We ran HSE06 on InPdMg5 in P4/mmm and found that its volume is 21 Å³/atom.
When Ag2Rb2SeTe in P-6m2 is calculated with PBEsol, the volume is 31 Å³/atom.
We ran PBEsol on ordered Ba0.5Sr1.5Zn in P4mm and found that its volume is 36 Å³/atom.
We ran HSE12+SOC on Pt2RbKCs2C4 in Cm and found that its volume is 28 Å³/atom.
We ran SOGGA on NiAs-type SnAu (uniaxial strain ∥ [11-20]: +1%) (remark: doubtful: the k-mesh, or the interpolation on it, may be too coarse) and found that its volume is 22 Å³/atom. In the lab, unstrained SnAu (P63/mmc) shows a volume of 22.35 Å³/atom (diffraction).
We ran PET-OMat-S+D3(BJ) (machine-learned potential) on AlLaSe2 in Pm and found that its volume is 24 Å³/atom.
When PtScF6 in P-1 is calculated with PBEsol, the volume is 14 Å³/atom.
When HfNb2VN4 in P3m1 is calculated with PET-OMat-S (machine-learned potential), the volume is 11 Å³/atom.
When CaHfNbIr2 in I-4m2 is calculated with PBEsol, the volume is 21 Å³/atom.
When Ca2LaY in P4mm is calculated with PBEsol, the volume is 36 Å³/atom.
We ran HSE06 on TaLi3S4 in P-43m and found that its volume is 28 Å³/atom.
When RhAl in P213 is calculated with HSE06, the volume is 14 Å³/atom.